trigonal intermetallic Sc3YAl8 in P3m1 by HSE06 hybrid DFT => density of states within about 0.4 eV of the Fermi level 0.467 states/eV per atom
tetragonal mercury zinc tin antimonide (HgZnSn2Sb4) in I-4, applied [110]–[001] shear of +4.5% by r2SCAN meta-GGA => lowest optical phonon at the zone centre (negative if imaginary) 32.91 cm⁻¹
tetragonal strontium iridium germanide (SrIrGe3) in I4mm, in the unit cell of SrNiGe3 by HSE06 hybrid DFT => density of states within about 0.2 eV of the Fermi level 0.271 states/eV per atom
hexagonal intermetallic LaAuSn in P6_3mc, ε_biax = +2% in the (0001) plane by DFT-LDA (remark: doubtful: the average over energy may be far from the value at the Fermi level itself, and can even change the other way) => density of states within about 0.2 eV of the Fermi level 0.235 states/eV per atom
monoclinic Ba2CuAgCd2S5 in Cm by GW (G0W0@r²SCAN) => theoretical band gap 1.9 eV
tetragonal intermetallic LaCdZnAl2 in I-4m2 by DFT (PBEsol) => resistivity at 300 K 15 μΩ cm
cubic calcium gallium oxide (Ca3GaO) in Pm-3m, ε_biax = -0.8% in the (001) plane by r²SCAN+rVV10 (remark: doubtful: the k-mesh, or the interpolation on it, may be too coarse) => energy relative to the unstrained cell 1.153 meV/atom, mean in-plane stress, positive in tension -0.865 GPa
rhombohedral calcium bismuth bromide (Ca2BiBr) in R-3m, +2% axial strain along [0001] at fixed cross-section by HSE06 hybrid DFT => theoretical band gap 1.1 eV
hexagonal intermetallic ScCu2Ga3 in P6/mmm by HSE06 hybrid DFT => density of states within about 0.2 eV of the Fermi level 0.252 states/eV per atom
tetragonal tin germanide (SnGe3) in P-4m2, ε_biax = +0.5% in the (001) plane by DFT (PBEsol) => density of states within about 0.2 eV of the Fermi level 0.063 states/eV per atom, energy relative to the unstrained cell 0.348 meV/atom, mean in-plane stress, positive in tension 0.483 GPa
cubic intermetallic MgYCo4 in F-43m by DFT (PBEsol) => density 7.013 g/cm³, mean distance to the nearest neighbour 2.576 Å, lattice constant a 6.914 Å, mean distance from the Co site to its 6 nearest neighbours 2.444 Å
monoclinic Zn4AsPN6 in Cm by r²SCAN+D4 => mean electron effective mass 0.27 electron masses
cubic silver(I) oxide in Fm-3m by HSE06 hybrid DFT => volume 16 Å³ per atom [observed: Ag2O (Pn-3m): volume = 17.50 Å³/atom (diffraction)]
In5P4Sb in R3m by DFT (PBEsol) => bulk modulus 60 GPa
trigonal titanium carbide (Ti3C2) in P-3m1 by HSE06 hybrid DFT => theoretical band gap 0.0 eV
half-Heusler ZrPtSn by PBEsol on HSE06 bands + SOC => electron mobility at 300 K (mean over directions) 96.72 cm²/(V s), electron mobility at 300 K (along the stress) 96.72 cm²/(V s), electron mobility at 300 K (across the stress, on average) 96.72 cm²/(V s), hole mobility at 300 K (mean over directions) 129.3 cm²/(V s), hole mobility at 300 K (along the stress) 129.3 cm²/(V s), hole mobility at 300 K (across the stress, on average) 129.3 cm²/(V s)